Ba2BiO6Ta (R-3, no. 148) | MACE-MPA-0 (machine-learned potential) | mean atomic volume: 16.3 Å3/atom
Ba3O9Sn2Zr (Cmmm, no. 65) | rigid-ion Morse (force field) | mean atomic volume: 14.3 Å3/atom
AlAsGa2Sb2 (P3m1, no. 156) | r2SCAN | mean atomic volume: 27.0 Å3/atom
ordered In0.5Al0.5Sb (P-4m2, no. 115), +1.5% biaxial strain parallel to (001) | PBEsol | mean atomic volume: 32.2 Å3/atom
ordered Ge0.25Si0.75O2 (C2, no. 5), uniaxial strain ε = -2.4% along [100] | PBEsol | mean atomic volume: 14.2 Å3/atom
Hg4SSeTe2 (Aem2, no. 39), -2.25% biaxial strain parallel to (001) | PBEsol | mean atomic volume: 30.3 Å3/atom
Cs2F3Rb (I4/mmm, no. 139), -1.2% biaxial strain parallel to (110) | MACE-MPA-0 (machine-learned potential) | mean atomic volume: 26.3 Å3/atom
Al3C4HfTa (P-6m2, no. 187) | PBEsol | mean atomic volume: 11.3 Å3/atom
Ge3Ni2Pd2Si (Pm, no. 6) | PBEsol | mean atomic volume: 14.3 Å3/atom
B2 AuCd, +0.8% biaxial strain parallel to (001) | revPBE | mean atomic volume: 19.9 Å3/atom; vs experiment: unstrained AuCd (Pm-3m): volume 18.30 Å³/atom (diffraction)
fluorite-type H2Lu | PBEsol+D3(BJ) | mean atomic volume: 9.8 Å3/atom; vs experiment: volume 10.62 Å³/atom (diffraction)
Co3PtSi4 (R3, no. 146) | SevenNet-l3i5 (machine-learned potential) | mean atomic volume: 11.8 Å3/atom